Task: estimate the RPBE result for B4 MgSe.
Answer: calculated largest gap near E_F 2.892 eV and calculated highest occupied to lowest unoccupied eigenvalue gap 2.892 eV
Experimentally, MgSe (zinc blende, F-43m) has a band gap of 4.05 eV (300 K).

Q: What does r2SCAN give for 2H-WSe2?
A: The calculated largest gap near E_F is 0.985 eV and the calculated highest occupied to lowest unoccupied eigenvalue gap is 0.985 eV.
In the lab, WSe2 (P63/mmc) shows a band gap of 1.3 eV (2H, time-resolved ARPES).

Q: What does r2SCAN+D3(BJ)-ATM give for vanadium-site Zr (Zr_V) in sodium vanadium oxide (Na3VO4) (I-42m) (sublattice concentration 1/4)?
A: The calculated largest gap near E_F is 4.209 eV and the calculated highest occupied to lowest unoccupied eigenvalue gap is 0.000 eV.

Q: What does HSEsol give for tantalum oxide (Ta2O5) (Cmmm)?
A: The calculated largest gap near E_F is 3.514 eV and the calculated highest occupied to lowest unoccupied eigenvalue gap is 3.514 eV.
When Ta2O5 (phase not stated) is measured, the band gap is 4.1 eV (approximate value).

Task: estimate the PBE0 result for NiSi3P4 (I-42m).
Answer: calculated largest gap near E_F 1.657 eV and calculated highest occupied to lowest unoccupied eigenvalue gap 1.657 eV

Q: What does PBE give for a neutral missing Si atom (v_Si) in Hf3Si3N8 (R3) (28 atoms/cell)?
A: The calculated largest gap near E_F is 1.770 eV and the calculated highest occupied to lowest unoccupied eigenvalue gap is 1.770 eV.

Q: What does HSE06@PBE give for BaPbZr2O6 (Amm2)?
A: The calculated largest gap near E_F is 5.145 eV and the calculated highest occupied to lowest unoccupied eigenvalue gap is 5.145 eV.

Task: estimate the HSE06 result for Sn substituting for P (site 1 of 2) in Al5P2As2Sb (Imm2) (1 in 6).
Answer: calculated largest gap near E_F 1.359 eV and calculated highest occupied to lowest unoccupied eigenvalue gap 0.000 eV

Task: estimate the r2SCAN0 result for Mn-site Cu (Cu_Mn) in magnesium manganese telluride (Mg3MnTe4) (P-4m2) (sublattice concentration 1/4).
Answer: calculated largest gap near E_F 2.380 eV, calculated highest occupied to lowest unoccupied eigenvalue gap 1.032 eV, net magnetic moment of the simulation cell (spin only) 4 Bohr magnetons and largest local magnetic moment (spin contribution) 4.498 Bohr magnetons

Q: What does B3LYP give for a neutral B vacancy in AlBP2 (P-4m2) (32-atom cell) (remark: doubtful: the run may have ended in a false, metastable or unconverged electronic or spin state)?
A: The calculated largest gap near E_F is 1.369 eV, the calculated highest occupied to lowest unoccupied eigenvalue gap is 0.000 eV, the net magnetic moment of the simulation cell (spin only) is 0.000 Bohr magnetons and the largest local magnetic moment (spin contribution) is 0.000 Bohr magnetons.

Q: What does r2SCAN give for SnGeSiN4 (Pm)?
A: The calculated largest gap near E_F is 1.910 eV and the calculated highest occupied to lowest unoccupied eigenvalue gap is 1.910 eV.

Task: estimate the PBEsol result for a neutral missing N atom (v_N) (site 2 of 4) in Ge2SiN4 (Cc) (28 atoms/cell).
Answer: calculated largest gap near E_F 0.931 eV and calculated highest occupied to lowest unoccupied eigenvalue gap 0.000 eV

Task: estimate the TPSS result for O substituting for Cl (site 3 of 3) in Rb3Mn2Cl7 (I4/mmm) (7.14% O) (remark: doubtful).
Answer: calculated largest gap near E_F 1.379 eV and calculated highest occupied to lowest unoccupied eigenvalue gap 0.359 eV

Q: What does PBE give for a neutral missing Sn atom (v_Sn) (site 2 of 3) in Sn9Si3O16 (C222) (28 atoms/cell)?
A: The calculated largest gap near E_F is 1.563 eV and the calculated highest occupied to lowest unoccupied eigenvalue gap is 0.000 eV.

Q: What does HSE06 give for a neutral Si antisite on the C site (Si_C) (site 2 of 8) in HfSi7C8 (Pm) (32 atoms/cell)?
A: The calculated largest gap near E_F is 1.367 eV and the calculated highest occupied to lowest unoccupied eigenvalue gap is 1.367 eV.

Q: What does HSE06@PBE give for Na2NbSbO6 (R3)?
A: The calculated largest gap near E_F is 4.493 eV and the calculated highest occupied to lowest unoccupied eigenvalue gap is 4.493 eV.

Q: What does PBE give for In-site Zn (Zn_In) in InGaPAs (R3m) (dopant: Zn, 25%)?
A: The calculated largest gap near E_F is 0.314 eV and the calculated highest occupied to lowest unoccupied eigenvalue gap is 0.000 eV.

Task: estimate the r2SCAN result for a neutral Zn-on-Se antisite (site 3 of 3) in Zn4TeSe3 (R3m) (32-atom cell) (remark: doubtful).
Answer: calculated largest gap near E_F 0.268 eV

Task: estimate the PBE result for Ge5Si7 (P3m1).
Answer: calculated largest gap near E_F 0.523 eV and calculated highest occupied to lowest unoccupied eigenvalue gap 0.523 eV

Task: estimate the r2SCAN result for a neutral missing O atom (v_O) (next to 2 Si and 1 Sn) in SnSi3O8 (Cmmm) (24 atoms/cell).
Answer: calculated largest gap near E_F 3.334 eV and calculated highest occupied to lowest unoccupied eigenvalue gap 3.334 eV

Q: What does WC give for O-site H (H_O) (next to 1 Cd and 3 In) in magnesium cadmium indium oxide (MgCdIn4O8) (F-43m) (dopant: H, 12.5%)?
A: The calculated largest gap near E_F is 2.423 eV and the calculated highest occupied to lowest unoccupied eigenvalue gap is 0.000 eV.

Q: What does LDA give for a neutral O vacancy (next to 1 Mg and 3 Sc) in MgScGaO4 (R3m) (28-atom cell)?
A: The calculated largest gap near E_F is 1.958 eV and the calculated highest occupied to lowest unoccupied eigenvalue gap is 0.382 eV.

Task: estimate the r2SCAN result for a neutral missing O atom (v_O) (4-fold site) in rubidium tin oxide (Rb2SnO2) (P212121) (40 atoms/cell).
Answer: calculated largest gap near E_F 1.478 eV and calculated highest occupied to lowest unoccupied eigenvalue gap 1.478 eV

Task: estimate the LDA result for W2SSe3 (P3m1).
Answer: calculated largest gap near E_F 0.751 eV and calculated highest occupied to lowest unoccupied eigenvalue gap 0.751 eV

Q: What does PW91 give for a neutral P vacancy (next to 2 Al and 2 Ga) in GaAl3P3As (Cm) (under -1% of biaxial strain in the (001) plane (on the ordered crystal's own axes), 32-atom cell)?
A: The calculated largest gap near E_F is 0.683 eV and the calculated highest occupied to lowest unoccupied eigenvalue gap is 0.000 eV.

Task: estimate the r2SCAN result for O-site P (P_O) in cubic SrTiO3 (sublattice concentration 1/24).
Answer: calculated largest gap near E_F 0.685 eV and calculated highest occupied to lowest unoccupied eigenvalue gap 0.000 eV
When undoped SrTiO3 (Pm-3m) is measured, the band gap is 3.2 eV (powder, photoelectrochemical photocurrent spectrum).

Task: estimate the rev-vdW-DF2 result for a neutral missing Sb atom (v_Sb) (site 2 of 2) in GeSb2Te4 (R3m) (28 atoms/cell).
Answer: calculated largest gap near E_F 0.246 eV and calculated highest occupied to lowest unoccupied eigenvalue gap 0.000 eV

Q: What does PBEsol give for N-site Se (Se_N) in aluminum nitride (AlN) (F-43m) (sublattice concentration 1/27)?
A: The calculated largest gap near E_F is 2.813 eV and the calculated highest occupied to lowest unoccupied eigenvalue gap is 0.000 eV.
In experiments on undoped AlN (zinc blende, F-43m), the band gap is 5.34 eV (indirect).

Q: What does LDA give for a neutral Si antisite on the Ge site (Si_Ge) (site 3 of 5) in SnSi4Ge5 (Cm) (30 atoms/cell) (remark: doubtful: the k-points may have missed a band edge, or a crossing of bands)?
A: The calculated largest gap near E_F is 0.299 eV and the calculated highest occupied to lowest unoccupied eigenvalue gap is 0.299 eV.

Q: What does PBEsol give for a sheet of hafnium tin molybdenum sulfide (HfSnMoS6)?
A: The calculated largest gap near E_F is 0.246 eV and the calculated highest occupied to lowest unoccupied eigenvalue gap is 0.246 eV.

Q: What does HSE06@PBE give for a neutral Ga vacancy (site 2 of 3) in InGa5N6 (R3) (24-atom cell) (remark: doubtful)?
A: The calculated largest gap near E_F is 0.855 eV.

Task: estimate the PBE0 result for ScInN2 (R-3m).
Answer: calculated largest gap near E_F 3.788 eV and calculated highest occupied to lowest unoccupied eigenvalue gap 3.788 eV